DFT (PBEsol) gives TaNiGe2 [I4/mmm, no. 139] a volumetric mass density of 10.97 g cm⁻³, an average nearest-neighbor distance ⟨dNN⟩ of 2.651 Å, an a-axis length of 3.749 Å, a unit-cell edge length c of 8.286 Å and an average distance from the Ge site to its 12 nearest neighbors of 2.746 Å.
DFT (PBE) predicts that HgSO4 [Pmn21] has a volumetric mass density of 5.875 g cm⁻³. When it is measured, the density is 6.47 g/cm³.
DFT (PBEsol) gives SrLa3As3S [P-6m2, no. 187] a volumetric mass density of 4.797 g cm⁻³, an average nearest-neighbor distance ⟨dNN⟩ of 2.907 Å, an a-axis length of 5.084 Å, a unit-cell edge length c of 11.77 Å and an average distance from the Sr site to its 3 nearest neighbors of 2.935 Å.
DFT (PBE) predicts that NaCu3OS [R3m] has a volumetric mass density of 3.813 g cm⁻³, an average nearest-neighbor distance ⟨dNN⟩ of 1.965 Å, an a-axis length of 6.213 Å, a unit-cell edge length c of 10.23 Å and an average distance from the Na site to its 2 nearest neighbors of 2.534 Å.
DFT (PBE) gives PdCoSi4 [R-3m, no. 166] a volumetric mass density of 5.301 g cm⁻³, an average nearest-neighbor distance ⟨dNN⟩ of 2.344 Å, an a-axis length of 3.904 Å, a unit-cell edge length c of 19.77 Å and an average distance from the Pd site to its 8 nearest neighbors of 2.495 Å.
DFT (PBEsol) gives Ni4PdCuSn2 [R-3m, no. 166] a volumetric mass density of 10.10 g cm⁻³, an average nearest-neighbor distance ⟨dNN⟩ of 2.520 Å, an a-axis length of 4.207 Å, a unit-cell edge length c of 20.67 Å and an average distance from the Pd site to its 14 nearest neighbors of 2.768 Å.
DFT (PBEsol) predicts that RuSn2 [P42/mnm, no. 136] has a volumetric mass density of 8.013 g cm⁻³, an average nearest-neighbor distance ⟨dNN⟩ of 2.587 Å, an a-axis length of 6.550 Å, a unit-cell edge length c of 3.271 Å and an average distance from the Sn site to its 6 nearest neighbors of 3.007 Å.
DFT (PBEsol) predicts that CrMoO6 [P4/n, no. 85] has a volumetric mass density of 3.893 g cm⁻³, an average nearest-neighbor distance ⟨dNN⟩ of 1.707 Å, an a-axis length of 4.878 Å, a unit-cell edge length c of 8.746 Å and an average distance from the Cr site to its 5 nearest neighbors of 1.741 Å.
DFT (PBE) gives orthorhombic PtSi [Pnma] a volumetric mass density of 12.06 g cm⁻³, an average nearest-neighbor distance ⟨dNN⟩ of 2.437 Å, an a-axis length of 5.655 Å, a cell length b of 3.636 Å, a unit-cell edge length c of 5.979 Å and an average distance from the Pt site to its 10 nearest neighbors of 2.696 Å. Experimentally, PtSi (Pnma) has a density of 12.4 g/cm³ (300 K) and a = 5.595, b = 3.603, c = 5.932 Å (diffraction, on the paper's own axes).
rVV10 predicts that W2SeTe3 [P3m1] has a volumetric mass density of 9.104 g cm⁻³, an average nearest-neighbor distance ⟨dNN⟩ of 2.708 Å, an a-axis length of 3.533 Å, a unit-cell edge length c of 27.99 Å and an average distance from the W site to its 6 nearest neighbors of 2.721 Å.
DFT (PBEsol) predicts that AuCoSe2 [Amm2, no. 38] has a volumetric mass density of 8.194 g cm⁻³, an average nearest-neighbor distance ⟨dNN⟩ of 2.384 Å, an a-axis length of 17.08 Å, a cell length b of 3.781 Å, a unit-cell edge length c of 7.791 Å and an average distance from the Co site to its 5 nearest neighbors of 2.407 Å.
DFT (PBEsol) gives CdInScO4 [R3m] a volumetric mass density of 5.815 g cm⁻³, an average nearest-neighbor distance ⟨dNN⟩ of 2.109 Å, an a-axis length of 3.455 Å, a unit-cell edge length c of 27.86 Å and an average distance from the Sc site to its 5 nearest neighbors of 2.038 Å.